Calculations on the (10-10) surface of BaMgCu2 (space group P63/mmc) (7.8 Å film) with r2SCAN+rVV10+SOC (remark: doubtful: it includes the strain energy of another functional's geometry) yield a surface energy of 1.0 J/m².
Calculations on TaW$_{3}$S$_{2}$Se$_{6}$ (space group P3m1) with r2SCAN+D3(BJ) yield a lattice constant a of 3.303 Å and a lattice constant c of 25.68 Å.
With hybrid DFT (HSE06), we obtain for a MgLa$_{2}$Co$_{2}$(010) slab (space group Immm) (8.6 Å thick film) a density of states within about 0.2 eV of the Fermi level of 0.588 states/eV per atom.
Calculations on a film, in (101) orientation, of Rh$_{5}$Al (roughly 11 Å in thickness, a {331} face of the cubic parent, outermost rhodium substituted with cobalt) with hybrid DFT (HSE06) yield a calculated band gap of 0.0 eV.
When LiGaO2 (Pna21) is measured, the electronic permittivity is 3.02 (along c, by spectroscopic ellipsometry) and the refractive index is 1.7311 (single crystal, at 620 nm, least principal value). Calculations on alpha-lithium metagallate with AK13 yield a mean electronic relative permittivity of 3.287, a long-wavelength refractive index (mean over directions) of 1.813 and a birefringence (extraordinary less ordinary index) of -0.158.
With hybrid DFT (HSE06), we obtain for LaPdGe2 (space group Cmcm) a calculated band gap of 0.0 eV.
With HSE12s, we obtain for a neutral As-on-Sb antisite (site 3 of 5) in In7As2Sb5 (space group P1) (42-atom cell) (remark: doubtful: the step to a band edge, which was taken from another method's bands, may not hold here) a calculated gap between filled and empty levels of 0.114 eV.
Calculations on a sheet of Nb7S12 (space group C2/m) (2 layers) with DFT (LDA) yield a calculated band gap of 0.0 eV.
Calculations on the neutral point defect Vac_F (site 2 of 2) in AuBa₂F₂Te₂ (space group P4̄m2) (vs. pure elements, 28 atoms/cell) with r2SCAN+SOC yield a formation energy of 5.0 eV.
With rMS-RPBEl, we obtain for a neutral vacancy on the H sublattice (site 2 of 3) in LiYB$_{4}$H$_{16}$ (space group P-42m) (pure-element reservoirs, 44-atom supercell) (remark: doubtful: it includes the strain energy of another functional's geometry) a formation energy of 1.7 eV.
With hybrid DFT (HSE06), we obtain for the (010) surface of GaAlBAs3 (space group Cm) (5.6 Å film) a surface energy of 0.8 J/m².
Calculations on a TaCo$_{4}$Ga$_{3}$(100) slab (space group I4/mmm) (8.2 Å thick film) with HISS yield a calculated band gap of 0.0 eV.
Calculations on Hf$_{4}$Ni$_{7}$PdSn$_{4}$ (space group P-43m) with rev-vdW-DF2 yield a density of states within about 0.4 eV of the Fermi level of 0.538 states/eV per atom.
With PET-OMat-S (machine-learned potential), we obtain for a neutral Ga-on-Al antisite (site 2 of 3) in Ga$_{3}$Al$_{3}$PAs$_{5}$ (space group P1) (pure-element reservoirs, 24-atom supercell) a formation energy of 0.3 eV.
With DFT (r2SCAN), we obtain for a neutral Mg-on-Y antisite in MgY2Cu2 (space group P4/mbm) (30-atom cell, from the pure elements) a formation energy of 0.7 eV.
With DFT (r2SCAN), we obtain for a Sr$_{4}$RhAg(001) slab (space group C2/c) (11.5 Å thick film) a work function of 2.5 eV.
With hybrid DFT (HSE06), we obtain for Pb substituting for Ru in RuTlF6 (space group R-3) (1 in 4) a calculated widest gap near the Fermi level of 1.304 eV, a calculated gap between filled and empty levels of 0.000 eV, a net spin moment of the cell of 8 μB and a largest spin moment on one atom of 2.253 μB.
Calculations on a neutral vacancy on the Fe sublattice (site 2 of 3) in Mn$_{3}$Fe$_{3}$Ga$_{2}$ (space group Pmmm) (32 atoms per supercell) with DFT (PBEsol) yield a mean outward shift of the defect site's first shell of neighbours of -0.023 Å and a largest shift of a host atom of 0.078 Å.
Calculations on MgCr$_{5}$Te$_{8}$ (space group F-43m) with DFT (r2SCAN) yield a formation energy of -0.5 eV per atom.
With HSE12, we obtain for a Ca$_{2}$CrNbO$_{6}$(010) slab (space group P2$_{1}$/c) (5.5 Å thick film) (remark: not the ground state) a calculated band gap of 4.0 eV.
With MACE-MPA-0 (machine-learned potential), we obtain for a Ca-on-La substitution in La$_{2}$Pt$_{4}$Ga$_{3}$Al (space group P-4m2) (1 of 8 replaced) a substitution energy of 0.6 eV.
With DFT (PBEsol), we obtain for Au substituting for Mg (13-fold site) in Mg6RhAg (space group C2/m) (1 in 24) a substitution energy of -0.4 eV.
Calculations on CaScHf$_{2}$N$_{4}$ (space group Imma) with hybrid DFT (HSE06) yield a calculated band gap of 0.0 eV.
Calculations on a BaMg$_{3}$Ga$_{2}$(110) slab (space group C2/m) (8.8 Å thick film) with DFT (r2SCAN) yield a surface energy of 0.9 J/m².
Calculations on LaIrAl$_{2}$ (space group R3m) with DFT (r2SCAN) yield a lattice constant a of 4.356 Å and a lattice constant c of 16.08 Å.
Measurements on AmCl3 (P63/m) find a = 7.382, c = 4.214 Å (hexagonal). With DFT (PBEsol), we obtain for americium trichloride (AmCl$_{3}$) (space group P6$_{3}$/m) a lattice constant a of 7.331 Å and a lattice constant c of 4.119 Å.
With DFT (PBEsol), we obtain for a Ta$_{2}$NbWC$_{2}$(11-20) slab (space group P3m1) (6.2 Å thick film) a surface energy of 3.8 J/m².
With DFT (r2SCAN), we obtain for Sn substituting for Ga in Ag2Ga2S3Te (space group C2) (1 in 8) a substitution energy of 1.7 eV.
Calculations on an O-on-F substitution in K$_{3}$H$_{2}$F (space group Immm) (1 of 5 replaced) with vdW-DF-cx yield a net spin moment of the cell of 0.997 μB and a largest spin moment on one atom of 0.617 μB.
With r2SCAN+D4, we obtain for ordered Mg$_{0.2}$Cd$_{0.8}$Se (space group Cm) an electron effective mass of 0.13 electron masses.
Calculations on TaZn (space group P4/nmm) with HSE03 yield a density of states within about 0.4 eV of the Fermi level of 0.675 states/eV per atom.
Calculations on a Sc$_{5}$SiS$_{4}$(110) slab (space group I4/m) (11.6 Å thick film) with DFT (PBEsol) yield a surface energy of 1.0 J/m².